Simulation summary

compound  space group  system  theory  remark  theoretical minimum direct band gap [eV]  lab value
diamond cubic Si  Fd-3m  (001) surface, 5.5 Å film, hydrogen-capped  HSEsol  -  2.725  bulk Si (diamond, Fd-3m): smallest direct gap 3.4 eV (approximate)
Sc4AlGaN6  C2/m  (010) surface, 9.2 Å film  DFT (PBEsol)  -  1.066  -
rhombohedral PbSiC2  R3m  -  HSE06@PBE  -  1.651  -
rock-salt YN  Fm-3m  (110) surface, 20.8 Å film  HSE06@PBE  doubtful: the step to a band edge, which was taken from another method's bands, may not hold here  1.243  bulk YN (Fm-3m): smallest direct gap 1.45 eV (powder, optical absorption edge)
monoclinic InGa5Se6  Cm  freestanding sheet, 1-layer  DFT-LDA  -  1.848  -
monoclinic gallium oxide  -  -  HSE06@PBE  -  4.058  smallest direct gap 4.9 eV (β, ARPES)
(001) orthorhombic strontium iodide surface  Pnma  12.8 Å thick film  PBE0@PBE  -  5.109  -
monoclinic titanium trisulfide  P2_1/m  freestanding sheet, 3-layer-thick film  HSE06 hybrid DFT  doubtful: the run may have ended in a false, metastable or unconverged electronic or spin state  1.081  bulk TiS3 (P21/m): band gap 1.0 eV